Calculated properties

| compound | space group | system | experimental value | functional | remark | result |
|---|---|---|---|---|---|---|
| Sc4SbTe3 | I4/mmm, No. 139 | - | - | r²SCAN+D4 | - | lowest plasma frequency of any direction 2.55 eV; highest plasma frequency of any direction 4.61 eV; plasma frequency along a 4.61 eV; plasma frequency along b 4.61 eV; plasma frequency along c 2.55 eV; root-mean-square Fermi velocity 5.32 10⁵ m/s |
| K3VO4 | I-42m | - | - | DFT (r2SCAN) | - | calculated least direct gap 4.20 eV |
| Cu2GeS3 | Imm2 | - | - | DFT (r2SCAN) | only rough, in a semimetal | ratio of the second-greatest to the greatest of the three principal plasma energies 0.50 |
| Th7Te12 | P-6, No. 174 | (11-20)-oriented surface | - | r²SCAN+rVV10 | - | surface energy 0.71 J/m² |
| SrLa2O4 | Pnma | - | - | hybrid DFT (HSE06) | - | magnetic moment 0.00 μB per atom |
| Mg2ZnP2 | P3m1, No. 156 | - | - | Boltzmann equation in r²SCAN+rVV10 | - | share of the lattice thermal conductivity that is tunnelling between modes at 300 K by the Boltzmann equation in r2SCAN 10.53 %; ratio of the best direction's lattice thermal conductivity to the worst's at 300 K by the Boltzmann equation in r2SCAN 1.65; lattice thermal conductivity in its worst direction at 300 K by the Boltzmann equation in r2SCAN 1.53 W/(m K); mean width of the phonons, as a share of their frequency, at 300 K by the Boltzmann equation in r2SCAN 4.42 %; mean lattice thermal conductivity in r2SCAN with dispersion forces at 300 K 2.19 W/(m K) |
| SrPdTeO6 | P-31c, No. 163 | temperature: 600, bands: hse06, carriers: electrons, doping: 19 | - | perturbation theory (r²SCAN) | - | electronic permittivity, as AMSET was given it 4.5 |
| HfS2 | P-3m1, No. 164 | - | band gap = 1.7 eV | DD-RSH-CAM with spin-orbit coupling | - | calculated band gap 2.32 eV |
| CsHgIn6 | R-3m, No. 166 | - | - | r²SCAN, with independent particles | - | film's extinction coefficient k at 365 nm 3.28; film's refractive index n at 365 nm 1.41 |
| ErMg5Rh6 | Cmmm, No. 65 | - | - | DFT (r2SCAN) | 4f moments left out | magnetic moment 0.00 μB per atom |
| β-MoB | Cmcm, No. 63 | (130)-oriented surface | - | r²SCAN+rVV10 | - | surface energy 3.14 J/m² |
| BaTa2O6 | P-31m, No. 162 | - | - | r²SCANh, of the electrons alone, at long wavelengths | - | birefringence 0.222; refractive index 1.887 |
| beta-ZnMoO4 | - | - | ZnMoO4 (P-1): formation enthalpy = -1139.7 kJ/mol | DFT (r2SCAN) | - | formation energy -1.98 eV per atom |
| HfAu2Zn | Fm-3m | - | - | DFT (r2SCAN) | - | shear modulus 21 GPa; Young's modulus 61 GPa |
| YMoO3 | Pnma | - | - | HSE06, on the structure from r²SCAN+U, of the electrons alone, at long wavelengths | - | birefringence 0.118; refractive index 2.291 |
| La6WO12 | R-3, No. 148 | - | - | phonons at Γ and the response to a field (r²SCAN) | - | static permittivity, as AMSET was given it 26.1; polar phonon's effective energy 64 meV |